Calculated properties

α-cristobalite SiO2(001) surface (No. 92), slab thickness = 10.6 Å / PBE / mean distance to the nearest neighbour 1.611 Å / distance between the film's outermost nuclei 9.887 Å / shortest distance between two atoms 1.533 Å
magnesium oxide MgO, thin film exposing the (110) face, thickness ≈ 7 Å, Ni substituted for the outermost Mg / LDA / work function 5.8 eV
orthorhombic Ti3ZrN4Cl4 (No. 35), atomically thin sheet, number of layers: 2 / PBE+D3(BJ) (remark: doubtful) / electron affinity 6.0 eV
Cu2ReBr6 (R-3) / rev-vdW-DF2 / energy of formation -0.5 eV per atom
Mg3CoSi2O8 (Pmc21) / PBEsol / net moment 0.2 μB per atom
pyrite-type PtSb2 (No. 205), neutral antimony-on-platinum antisite (SbPt), 24-atom supercell / PBE / density of states within about 0.4 eV of the Fermi level 0.279 states/eV per atom
orthorhombic Ca-Bi compound CaBi2 (No. 63) / PBEsol / energy of formation -0.6 eV per atom
hexagonal tungsten nitride WN (No. 186) / PBEsol / volume 12 Å³ per atom [experiment: WN (P-6m2): volume 10.23 Å³/atom (diffraction)]
monoclinic Al2Ga3As2Sb3 (No. 8) / PBEsol (remark: without LO-TO splitting) / top optical phonon 338 cm⁻¹
Ta-Nb compound TaNb, thin film exposing the (100) face, ~10 Å thick ({100} of the parent cubic lattice), outermost Nb replaced by Hf / PBE+rVV10L / work function 3.8 eV
YScN2 (P4/mmm), (110) surface, 9.4 Å film / PBEsol / calculated band gap 0.0 eV
trigonal Hg2STe (No. 156), gallium at the mercury position (GaHg) (next to 1 S and 3 Te), site fraction 1/18 / PET-OMat-S (machine-learned potential) / substitution energy -0.9 eV